Simulation summary

Task: estimate the HSE12 result for rhombohedral cobalt nickel silicide (Co<sub>2</sub>NiSi<sub>2</sub>) [R3m].
Answer: volume 10.4 Å³ per atom

In the lab, GaP (F-43m) shows a volume of 20.24 Å³/atom (diffraction).
Task: estimate the PET-OMAD-S (machine-learned potential) result for cubic gallium phosphide [Pa-3].
Answer: volume 18.4 Å³ per atom

Task: estimate the PBEsol result for Cs3ReH6 [Fm-3m].
Answer: volume 19.0 Å³ per atom

Q: What does HSE06 give for PbZrTi2O7 [P21/m]?
A: The volume is 12.9 Å³ per atom.

Task: estimate the PBEsol result for tetragonal Pt-Au-Pd-Cu compound Pt<sub>3</sub>AuPd<sub>2</sub>Cu<sub>6</sub> [I4mm].
Answer: volume 13.3 Å³ per atom

Task: estimate the PBEsol result for tetragonal Cr-V-Al compound CrVAl [I4mm].
Answer: volume 13.1 Å³ per atom

Experiment gives unstrained RuGa (Pm-3m) a volume of 13.64 Å³/atom (diffraction).
Q: What does HSE06 give for B2 RuGa [Pm-3m] (biaxially strained by +1.5% in the (001) plane)?
A: The volume is 13.6 Å³ per atom.

In experiments on WB2 (P6/mmm), the volume is 8.03 Å³/atom (diffraction).
Task: estimate the PBEsol result for AlB2-type tungsten diboride [P6/mmm].
Answer: volume 8.7 Å³ per atom

Task: estimate the PBEsol result for TiVO4 [I-4m2].
Answer: volume 11.0 Å³ per atom

Task: estimate the HSE06 result for tetragonal cadmium lead selenide (CdPb<sub>4</sub>Se<sub>5</sub>) [I4/mmm] (biaxially strained by -1% in the (110) plane).
Answer: volume 27.9 Å³ per atom

Task: estimate the r²SCAN result for orthorhombic indium telluride (In<sub>3</sub>Te) [Imm2].
Answer: volume 29.7 Å³ per atom

Q: What does CHGNet 0.3.0+D3(BJ) (machine-learned potential) give for tetragonal Cd<sub>2</sub>SeTe [P-4m2] (uniaxial strain ε = +2% along [100])?
A: The volume is 31.6 Å³ per atom.

Q: What does MACE-MPA-0 (machine-learned potential) give for Sc8AsPS4 [Amm2]?
A: The volume is 19.0 Å³ per atom.

Q: What does r2SCAN+D3(BJ) give for tetragonal vanadium selenide (V<sub>5</sub>Se<sub>2</sub>) [I4/mmm]?
A: The volume is 15.2 Å³ per atom.

Task: estimate the r²SCAN result for Mg2Zn2S3Te [R3m].
Answer: volume 23.4 Å³ per atom

Q: What does rev-vdW-DF2 give for tetragonal phosphorus pentaiodide [P4/nmm]?
A: The volume is 39.0 Å³ per atom.